* rhombohedral C1 N4 Zr5 (space group R$\bar{3}$m): LAK (remark: doubtful: it includes the strain energy of another functional's geometry) energy of formation -1.7 eV per atom
* Mo5Ge3 (space group I4/mcm): PBE lattice constant a 9.892 Å, lattice constant c 4.994 Å [measured: a = 9.845, c = 4.965 Å (single crystal, single-crystal diffraction)]
* PtAsF (space group P3m1): r²SCAN+rVV10 mean electron mass 0.71 electron masses
* orthorhombic C1 Li1 (space group Immm), (100)-oriented surface, slab thickness = 9.1 Å: HSE06@PBE ionization potential 6.9 eV
* rhombohedral Bi1 Fe1 O6 Ru1 Ti1 (space group R3): PBEsol energy of formation -1.6 eV per atom
* tetragonal Al4 Cu1 Ti1 (space group I4/mmm): PBEsol elastic constant C44 57.54 GPa
* trigonal Mo2 S2 Se1 Te1 (space group P3m1), neutral Mo$_\text{Se}$, vs. pure elements, 24 atoms/cell: PBEsol (remark: doubtful: it includes the strain energy of another functional's geometry) defect formation energy 5.1 eV
* Ga3AlO6 (space group R3), neutral O vacancy (site 1 of 2), 40-atom cell: r²SCAN0 calculated widest gap near the Fermi level 4.876 eV, calculated gap between filled and empty levels 4.876 eV [measured: Al0.5Ga1.5O3 (alloy, monoclinic beta, C2/m): band gap = 5.15 eV (film, XPS energy loss onset)]
* fcc nickel: PBEsol density of states within about 0.2 eV of the Fermi level 1.734 states/eV per atom, mean Fermi velocity 2.784 10⁵ m/s, spin polarisation near the Fermi level -79.53 %, largest spin moment on one atom 0.629 μB [measured: ordered moment = 0.6 μB (fcc, for Ni, 0 K, neutron diffraction)]
* trigonal tantalum nitride (TaN) (space group P$\bar{3}$m1), F$_\text{N}$, -1.5% biaxial strain in the (0001) plane, 1/18 doping: SevenNet-l3i5 (machine-learned potential) substitution energy 0.9 eV
* monoclinic ordered In$_{0.75}$Ga$_{0.25}$S (space group Cm), nanosheet, number of layers: 1: HSE06@PBE calculated smallest direct gap 2.780 eV
* orthorhombic Pd1 Si2 Ti1 (space group Pmn2$_1$), (100)-oriented surface, slab thickness = 5.9 Å: PBE work function 4.6 eV
* 1T-HfSe2 (space group P-3m1), sheet, 2 layers: HSE06 electron affinity 4.9 eV
* orthorhombic Ag3 Li1 O2 (space group Ibam): PBEsol (remark: doubtful: it includes the strain energy of another functional's geometry) energy of formation -0.6 eV per atom
* cubic ordered Sn$_{0.125}$Si$_{0.375}$Ge$_{0.5}$ (space group P$\bar{4}$3m), neutral Va$_\text{Sn}$, supercell size: 32 atoms: r2SCAN mean outward shift of the defect site's first shell of neighbours -0.259 Å, largest shift of a host atom 0.259 Å
* TiMoPd2Si4 (space group P4/mmm): PBEsol density of states within about 0.4 eV of the Fermi level 0.499 states/eV per atom
* rhombohedral Li2 Nb1 O6 Ta1 (space group R3): rSCAN calculated band gap 3.9 eV
* Sr2Hf2Pb2Bi (space group Cc): MS2 (remark: doubtful: it includes the strain energy of another functional's geometry) energy of formation -0.3 eV per atom
* Mn1 Pt1 S2 Se2, nanosheet: HSEsol calculated band gap 0.6 eV
* tetragonal Ge2 Pb1 Si1 (space group P$\bar{4}$m2), Ga$_\text{Si}$, 25% Ga substitution: PBEsol density of states within about 0.4 eV of the Fermi level 0.217 states/eV per atom
* TaNbAsP (space group Imm2), (010) surface, 3.4 Å film: r2SCAN electron affinity 4.8 eV
* HfO2 (space group P42/nmc), (100) surface, 7.2 Å film: PBE surface energy 0.9 J/m²
* moganite (silica), (001)-oriented surface, slab thickness = 10.3 Å: r2SCAN mean distance to the nearest neighbour 1.577 Å, distance between the film's outermost nuclei 9.047 Å, shortest distance between two atoms 1.528 Å
* rhombohedral Al1 B1 Ba1 O6 Ti1 (space group R3): PBE static permittivity 13
* CrCl3 (space group C2/m): SCAN net moment 0.8 μB per atom [measured: CrCl3 (rhombohedral low-temperature phase, R-3): saturation moment per atom = 0.75 μB (in a saturating field, 2 K, magnetization)]
* rhombohedral ordered In$_{0.25}$Al$_{0.75}$As (space group R3m): HSE06 calculated widest gap near the Fermi level 1.573 eV, calculated gap between filled and empty levels 1.573 eV
* rutile TiO2 (space group P42/mnm): PBE calculated band gap 1.9 eV [measured: band gap = 3.05 eV (rutile)]
* trigonal F1 Li2 (space group P$\bar{3}$m1), C$_\text{F}$, sublattice concentration 1/9: PBEsol (remark: doubtful: it includes the strain energy of another functional's geometry) substitution energy 8.2 eV
* Hf1 S1 Se2 Sn1 Te1, nanosheet: PET-OMat-S (machine-learned potential) energy of mixing from HfSnS2Se2 and HfSnTe2Se2 as such sheets 6.778 meV/atom
* tetragonal ordered In$_{0.5}$Al$_{0.5}$N (space group I$\bar{4}$2d), (110)-oriented surface, slab thickness = 6.6 Å: PBE calculated smallest direct gap 1.354 eV [measured: In0.5Al0.5N (alloy, wurtzite, P63mc): optical gap = 2.56 eV (film, sputtered on sapphire, degenerate n-type 10^20-10^21 cm-3, Burstein-Moss shifted)]
* monoclinic Hf2 S6 Zr1 (space group C2/m): HSE06@PBE calculated band gap 1.7 eV
* HfZrO4 (space group P21/m), (010) surface, 5.4 Å film: LDA calculated smallest direct gap 2.945 eV